Simulation summary

Task: estimate the TM result for the (112̄0) facet of TaMo₃C₂N₂ (P6̄m2, #187) (thickness t = 7.2 Å).
Answer: workfunction 4.02 eV

Q: What does DFT (r2SCAN) give for MgFe6Ge4 (R-3m)?
A: The net magnetic moment μ is 1.39 μB/atom.

Task: estimate the hybrid DFT (HSE06) result for a silicon substitutional on gallium (Si_Ga) in ordered In₀.₃₇₅Ga₀.₁₂₅Al₀.₅P (P3m1, #156) (substitution level 1/4) (remark: doubtful: it includes the strain energy of another functional's geometry).
Answer: substitution energy E_sub 1.68 eV

Q: What does DFT (LDA) give for the (010) facet of BaAg (Pnma, #62) (thickness t = 9.7 Å)?
A: The workfunction is 2.77 eV.

Task: estimate the DFT-PBEsol result for YAu₃ (Pmmn, #59).
Answer: formation energy -0.73 eV/atom

Q: What does PET-MAD-S 1.6+D3(BJ) (machine-learned potential) give for SnSSe (Pccm)?
A: The formation energy is -0.36 eV/atom.

Task: estimate the DFT-PBEsol result for a neutral vacancy on the lutetium sublattice (V_Lu) in LuSi₂NbO₈ (I4̄, #82) (60-atom simulation cell, with respect to the elemental phases).
Answer: formation energy 14.60 eV

Task: estimate the hybrid DFT (HSE06) result for Cl substituting for Se in AgAlSnSe4 (I-4) (1 in 20).
Answer: lattice parameter along the a axis 6.027 Å, lattice parameter c 10.84 Å, average distance from the impurity site to the 3 nearest atoms 2.751 Å and per-atom volume change ΔV/V0 1.406 %

Task: estimate the DFT (r2SCAN) result for Ca₂MgCoS₄ (Pmm2, #25) (remark: doubtful: the reference from which the result counts may be unsound).
Answer: energy of mixing ΔE_mix (reference states: CaMgS₂ and CaCoS₂, both in space group Pmmn) 14.82 meV atom⁻¹

Task: estimate the N12 result for the (11-20) surface of CaHgI2 (R-3m) (11.0 Å film).
Answer: valence band maximum below the vacuum level 5.50 eV

Q: What does DFT-PBEsol give for a cadmium substitutional on aluminum (Cd_Al) (8-fold site) in CoNi₂Cu₃Al₆ (Cmmm, #65) (x_Cd = 16.7%)?
A: The lattice parameter along the a axis is 6.076 Å, the length of lattice vector b is 17.52 Å, the lattice parameter c is 2.852 Å, the average distance from the impurity site to the 8 nearest atoms is 2.716 Å and the per-atom volume change ΔV/V0 is 3.816 %.

Q: What does DFT-PBEsol give for an antimony substitutional on tin (Sb_Sn) in La₄Sn₃ (I4̄3d, #220) (substitution level 1/12)?
A: The N(E) within ~0.4 eV of EF is 0.720 states/eV per atom.

Q: What does DFT (r2SCAN) give for a tungsten substitutional on titanium (W_Ti) in Ti₂CGe (R3̄m, #166) (substitution level 1/14)?
A: The N(E) within ~0.4 eV of EF is 0.533 states/eV per atom.

Task: estimate the Stillinger-Weber (force field) result for ordered Cd₀.₂Hg₀.₈Se₀.₄Te₀.₆ (I4̄m2, #119).
Answer: lowest q = 0 optical phonon frequency ν_opt (minus sign if imaginary) 31.92 1/cm

Q: What does hybrid DFT (HSE06) give for MoAl₄ (Cm, #8) (remark: doubtful: the cell isn't fully relaxed)?
A: The N(E) within ~0.4 eV of EF is 0.253 states/eV per atom.

Q: What does hybrid DFT (HSE06) give for a neutral vacancy on the lithium sublattice (V_Li) in LiYPo₂ (R3̄m, #166) (simulation box of 28 atoms)?
A: The calculated largest eigenvalue gap in the neighborhood of the Fermi level is 1.317 eV and the calculated occupied-unoccupied gap is 0.000 eV.

Q: What does hybrid DFT (HSE06) give for the (101) facet of Ag₂HgI₄ (I4̄2m, #121) (thickness t = 22.6 Å)?
A: The calculated smallest valence-to-conduction band gap at the same k-point is 2.498 eV.
When Ag2HgI4 (I-4) is measured, the band gap is 2.45 eV (nanostructure, diffuse reflectance).

Task: estimate the rMS-RPBEl result for Y₃NiCu₂Al₃ (P6̄2m, #189) (remark: doubtful: it includes the strain energy of another functional's geometry).
Answer: formation energy -0.52 eV/atom

Q: What does DFT (r2SCAN) give for the (010) surface of CoPd3Ni3 (Imm2) (8.9 Å film)?
A: The N(E) within ~0.2 eV of EF is 0.968 states/eV per atom, the spin polarisation near the Fermi level is -69.54 % and the maximum atom-resolved spin moment is 2.164 μ_B.

Q: What does hybrid DFT (HSE06) give for the (100) surface of Zr2Te (C2/m) (22.8 Å film)?
A: The workfunction is 4.04 eV.

Task: estimate the DFT (LDA) result for HfSeTe (F-43m).
Answer: calculated energy band gap 0.00 eV

Q: What does DFT-PBEsol give for GeTe₂ (I4̄2d, #122)?
A: The cell volume per atom is 31.4 Å3/atom.

Q: What does SG4 give for the (110) facet of Ru₂CoCuAl₂ (P4/mmm, #123) (thickness t = 8.2 Å)?
A: The calculated energy band gap is 0.00 eV.

Task: estimate the optB88-vdW result for the (110) facet of Zr₂MoAu (P4/mmm, #123) (thickness t = 9.6 Å).
Answer: N(E) within ~0.2 eV of EF 0.911 states/eV per atom

Q: What does PET-OMat-S (machine-learned potential) give for a neutral vacancy on the barium sublattice (V_Ba) in Ba₃SnN (P6₃/mmc, #194) (30-atom simulation cell, with respect to the elemental phases)?
A: The formation energy is 2.39 eV.

Q: What does PET-OMat-S (machine-learned potential) give for the (010) facet of ordered NbAs₀.₅P₀.₅ (Imm2, #44) (thickness t = 10.2 Å)?
A: The surface formation energy is 2.19 J m-2.

Task: estimate the DD-PBE0 result for Fe₃Al₂Si₃ (P1̄, #2).
Answer: calculated largest eigenvalue gap in the neighborhood of the Fermi level 0.473 eV and calculated occupied-unoccupied gap 0.473 eV
Experimentally, it has a band gap of 0.18 eV (polycrystal, Arrhenius plot of resistivity).

Task: estimate the r2SCAN+rVV10 result for the (110) facet of half-Heusler VRuSb (F4̄3m, #216) (thickness t = 10.6 Å).
Answer: E_vac − E_CBM 4.35 eV

Task: estimate the hybrid DFT (HSE06) result for ordered Sn₀.₅Si₀.₅Ge₂C (Pm, #6) (remark: doubtful: it includes the strain energy of another functional's geometry).
Answer: formation energy 0.59 eV/atom

Q: What does PBEsol+DMFT give for the (010) facet of Fe₅Ni (C2/m, #12) (thickness t = 7.3 Å) (remark: not the ground state)?
A: The max. long-lived d moment (PM state) is 2.430 μ_B and the maximum instantaneous local moment of a d shell is 2.703 μ_B.

Task: estimate the DFT (r2SCAN) result for the (001) surface of HfTi4C5 (I4/m) (8.7 Å film).
Answer: workfunction 4.26 eV

Task: estimate the hybrid DFT (HSE06) result for the (110) facet of MgZrPd₂ (P4/mmm, #123) (thickness t = 4.5 Å).
Answer: calculated energy band gap 0.00 eV